DFT results

Compound  Symmetry  Case  observed  Functional  Remark  Result
Al1 In1 Sc4(11-20) slab  P-6m2  d_slab = 4.9 Å  -  HSE06  -  D(E) averaged from about 0.2 eV below to about 0.2 eV above EF 1.286 states/eV per atom
La4Zr3ScBi2Sb2  C2  -  -  HSEsol  -  volume per atom 28.0 Å³ per atom
D019 MoCo3  P63/mmc  -  volume = 11.69 Å³/atom (diffraction)  MACE-MPA-0 (machine-learned potential)  -  volume per atom 11.6 Å³ per atom
Pd6Au5Al  Immm  (001) surface, 18.7 Å film  -  BEEF-vdW  -  work function 5.29 eV
S5 Te1 Zn6  C2  -  -  PBEsol  -  formation enthalpy -0.73 eV atom⁻¹
TaMoN  P4/nmm  (101) surface, 8.6 Å film  -  r²SCAN  -  surface energy σ 3.43 J m⁻²
Ge1 Si3 Sn6  P1  -  -  PBEsol  -  lattice parameter a 4.318 Å; lattice parameter b 4.318 Å; c lattice constant 17.98 Å
La1 N1 O2 Sc2  P-3m1  -  -  MS0  doubtful: it includes the strain energy of another functional's geometry  formation enthalpy -2.77 eV atom⁻¹